DFT results

Si substituting for Hf in HfO2 [P42/nmc] (under +3% of biaxial strain in the (001) plane, 25% Si) was studied in GGA-PBEsol (remark: doubtful), where its unit cell dimension c equals 4.985 Å and its volumetric strain based on volume per atom equals -1.825 %. Hg(Ga) in CuAu-ordered GaP0.5As0.5 (25% Hg substitution) was studied in r²SCAN, where its unit cell dimension c equals 5.796 Å, its ⟨d_NN⟩ (dopant site, 4-fold coordination) equals 2.581 Å and its volumetric strain based on volume per atom equals 4.977 %. S substituting for F (site 2 of 3) in Li6F5Cl [P2/m] (1 in 10) was studied in GGA-PBE (remark: doubtful), where its unit cell dimension c equals 7.949 Å. Within PBE+D3(BJ), F(O) (next to 3 V) in hexagonal tungsten vanadium oxide WVO4 [P-6m2] (1 of 16 replaced) (remark: doubtful) is found to have a unit cell dimension c of 9.827 Å. Si substituting for As in CuAu-ordered AlInAs2 [P-4m2] (25% Si) was studied in GGA-PBE, where its unit cell dimension c equals 6.166 Å, its ⟨d_NN⟩ (dopant site, 4-fold coordination) equals 2.557 Å and its volumetric strain based on volume per atom equals -0.437 %. W(Nb) in monoclinic tantalum niobium oxide TaNbO5 [P2/m] (1 of 4 replaced) was studied in GGA-PBEsol (remark: doubtful), where its unit cell dimension c equals 6.777 Å. Within GGA-PBEsol, Pb substituting for Cu in AuCuO [Cmme] (1 in 8) is found to have a unit cell dimension c of 4.375 Å and a ⟨d_NN⟩ (dopant site, 2-fold coordination) of 2.366 Å. Within GGA-PBEsol, Ca(Cu) (site 1 of 3) in tetragonal Cu10Hg2Sb4S13 [I-42m] (1 of 10 replaced) is found to have a unit cell dimension c of 11.01 Å, a ⟨d_NN⟩ (dopant site, 4-fold coordination) of 2.721 Å and a volumetric strain based on volume per atom of 2.690 %. Mo substituting for Ta in TiTaSi2 [P-6m2] (1 in 9) was studied in r²SCAN, where its unit cell dimension c equals 8.217 Å, its ⟨d_NN⟩ (dopant site, 12-fold coordination) equals 2.778 Å and its volumetric strain based on volume per atom equals -0.390 %. Cd(Na) in tetragonal Na2BaNBr [P4/mmm] (25% Cd substitution) was studied in GGA-PBEsol, where its unit cell dimension c equals 5.634 Å, its ⟨d_NN⟩ (dopant site, 2-fold coordination) equals 2.083 Å and its volumetric strain based on volume per atom equals -0.137 %. O(N) (site 1 of 2) in trigonal B3N2P [P3m1] (25% O substitution) was studied in GGA-PBEsol, where its unit cell dimension c equals 7.001 Å, its ⟨d_NN⟩ (dopant site, 4-fold coordination) equals 1.801 Å and its volumetric strain based on volume per atom equals -0.381 %. Within rVV10, Bi(Sn) in rhombohedral SnPbSeTe [R3m] (1 of 7 replaced) (remark: doubtful) is found to have a unit cell dimension c of 22.28 Å. Ga(Si) in hexagonal NbSiC2 [P6_3mc] (25% Ga substitution) was studied in GGA-PBE (remark: doubtful), where its unit cell dimension c equals 10.95 Å, its ⟨d_NN⟩ (dopant site, 4-fold coordination) equals 2.032 Å and its volumetric strain based on volume per atom equals 2.442 %. Within GGA-PBEsol, Sb(Ge) in rhombohedral ZnGeN2 [R3m] (1 of 7 replaced) (remark: doubtful) is found to have a unit cell dimension c of 15.72 Å and a ⟨d_NN⟩ (dopant site, 4-fold coordination) of 2.146 Å. Within GGA-PBE, orthorhombic NaO4Cl [Cmcm] (remark: doubtful) is found to have a unit cell dimension c of 7.207 Å. Experiment gives it a = 7.085, b = 6.526, c = 7.048 Å (diffraction, on the paper's own axes). Within PBE+D3(BJ), monoclinic ordered W0.75Mo0.25Te2 [Pm] (remark: doubtful) is found to have a unit cell dimension c of 13.50 Å.